magnesium monoxide (MgO) in P3m1 (cell parameters taken from ZnO) was studied in HSE06 hybrid DFT, where its calculated VBM–CBM gap equals 5.3 eV. In the lab, unstrained MgO (phase not stated) shows a band gap of 7.8 eV (bulk value, approximate).
chalcopyrite AgAlS2 in I-42d (at 2 GPa) was studied in HSE06 hybrid DFT, where its calculated VBM–CBM gap equals 3.3 eV. Measurements on AgAlS2 (I-42d) at ambient pressure find a band gap of 3.13 eV (single crystal, room-temperature gap).